First-principles data

At the r²SCAN level, Ca3MgB8O16 (P21) shows a static k value of 7.4. At the r²SCAN level, Na4ZnGa12P10 (I-43m) shows a ρ_calc of 4.02 g/cc, an energy relative to competing phases of 77 meV atom⁻¹ and a cohesive energy of the solid of 3.13 eV atom⁻¹. According to r2SCAN+U, Ba2CuTeO6 (Cmc21) has a cell volume per atom of 14.3 Å3/atom. In experiments on Ba2CuTeO6 (I4/m), the volume is 13.50 Å³/atom (diffraction). At the PBEsol level, PaTcGe (Pnma) shows a net spin moment of 0.00 μB per atom. At the HSE06 level, Tl2Pb2Cu2GeSiO8 (P21) (temperature: 300) shows a phonon thermal conductivity in the direction of highest conductivity at room temperature from HSE06 Boltzmann transport calculations of 0.65 W/m-K, a mean lattice contribution to the thermal conductivity at room temperature with all elements monoisotopic (Boltzmann equation, HSE06) of 0.44 W/m-K, a Γ_4ph/Γ_total of heat-carrying modes (300 K, BTE, HSE06) of 30.3 %, a κ-weighted median phonon MFP (HSE06, BTE, 300 K) of 11.8 nm, a lattice contribution to the a-axis thermal conductivity at room temperature (HSE06 + BTE) of 0.50 W/m-K and a phononic thermal conductivity κ_ph parallel to the crystallographic b axis at room temperature from the BTE at the HSE06 level of 0.43 W/m-K. According to r²SCAN, Ca3NiN (Cmcm) has a current spin polarization P (majority minus minority) of 0.00 %, a smallest unscreened plasma frequency for any polarisation direction of 2.27 eV, a maximum directional plasma frequency ω_p,max of 4.63 eV, a product of bulk resistivity and electron mean free path of 22.7 10⁻¹⁶ Ω m², a ρλ figure of merit along the optimum axis of 11.9 10⁻¹⁶ Ω m² and a ρ_0λ along the worst transport axis of 45.1 10⁻¹⁶ Ω m². According to r²SCAN, Sr2Pb3Si3O11 (P-6) has an incompressibility of 40 GPa. According to r2SCAN+D4, with independent particles, Ta6C5 (R-3m) has a film extinction coefficient at 248 nm of 2.14 and a film refractive index at 248 nm of 2.69. According to r²SCAN, ScNiH6 (R-3m) has a calculated band gap of 0.00 eV. According to r²SCAN, CuAlSi2As4 (P-42c) has a κ_L along the highest-κ direction at room temperature (r2SCAN, BTE) of 30.68 W/m-K. According to r²SCAN, TiTa14V3C9 (P3) has a net spin moment of 0.00 μB per atom. At the r²SCAN level, Ba3Ag8 (P-6m2) shows a median-to-maximum ratio of the plasma frequencies along the three principal axes of 1, an α_sol (flat surface) of 38 %, a −Re(ε)/Im(ε) at a wavelength of 1064 nm of 0.87, a power reflection coefficient at 1064 nm of 71 % and a variation of reflectance R with polarisation at 1064 nm of 24 points. According to Boltzmann equation in the hybrid HSE06, with Zn's mass set to 184, ZnMnSe2 (I-42d) (temperature: 300, mass of: Zn, mass: 184.0) (remark: without scattering by spins) has a lattice thermal conductivity along the b axis at room temperature from the Boltzmann transport equation in HSE06 with the atomic mass of one element changed of 7.58 W/m-K and a lattice thermal conductivity along the c axis at room temperature (BTE, HSE06) with the atomic mass of one element altered of 7.80 W/m-K. At the r²SCAN level, ScNi4As2 (P42/mnm) shows a net spin moment of 0.00 μB per atom. At the r²SCAN level, a Cs3InSb2(011) slab (C2/m) shows an E_surf of 0.17 J m⁻². According to r2SCAN+rVV10, a CdZn3Sb2Te3(100) slab (P2221) has an E_surf of 0.43 J m⁻². According to r2SCAN+rVV10, MgTe (R-3m) has a cell volume per atom of 26.0 Å3/atom. When MgTe (P63mc) is measured, the volume is 33.00 Å³/atom (diffraction). According to r²SCAN, KCaMoReO8 (P2/c) has a heat of formation of -2.38 eV atom⁻¹. At the r2SCAN+rVV10 level, AgAuAs2Te2 (Cc) shows a ρ_calc of 7.68 g/cc and a cohesive energy of the solid of 3.03 eV atom⁻¹. At the r2SCAN, with independent particles level, Ca4Nd2Pb2CO (P4/mmm) (gap: HSE06, wavelength: 365, period: 100, width: 30, height: 150) shows a film refractive index at 365 nm of 2.98 and a film extinction coefficient at 365 nm of 2.49. At the r2SCAN+rVV10 level, TlScSe2 (R-3m) shows a cell volume per atom of 25.6 Å3/atom. At the r²SCAN level, zinc-blende BePo shows a ρ_calc of 7.16 g/cc, an energy relative to competing phases of -115 meV atom⁻¹ and a cohesive energy of the solid of 3.11 eV atom⁻¹. Experimentally, it has a density of 7.3 g/cm³ (sphalerite). At the HSE06 level, BiIrS (P213) shows a calculated band gap of 1.43 eV. At the r²SCAN level, a Ca2Si5N8(110) slab (Cc) (remark: may be polar) shows an E_surf of 2.24 J m⁻². At the Meep, on r2SCAN level, NbO (Pm-3m) shows a photomask dense-line image contrast of 96.2 % and a mask-induced best-focus difference between two pitches of 6.6 nm. According to DD-r2SCANH, Cs2SmReN4 (Pc) (remark: 4f levels left out) has an excess of the smallest direct bandgap over the fundamental bandgap at the DD-r2SCANH level of 0.02 eV. According to r²SCAN, Y2InSbO7 (Imma) has a shear modulus of 95 GPa and an E-modulus of 242 GPa. At the r2SCAN+rVV10 level, Ca4Sn4Te7Se (I4mm) shows a cell volume per atom of 31.4 Å3/atom. At the r2SCAN+D4 level, Dy2ScAlTeSe5 (Cm) (remark: without LO-TO splitting) shows a highest optical phonon frequency at Γ of 323 1/cm. At the r²SCAN level, the (11-20) surface of Y2Sc4O9 (P63cm) shows an E_surf of 1.12 J m⁻². According to r2SCAN0, CsYHf2O6 (P-31m) (remark: without LO-TO splitting) has a highest optical phonon frequency at Γ of 645 1/cm. According to r2SCAN+rVV10, the (10-12) surface of InNb3Te2I6 (P3m1) has an E_surf of 0.23 J m⁻².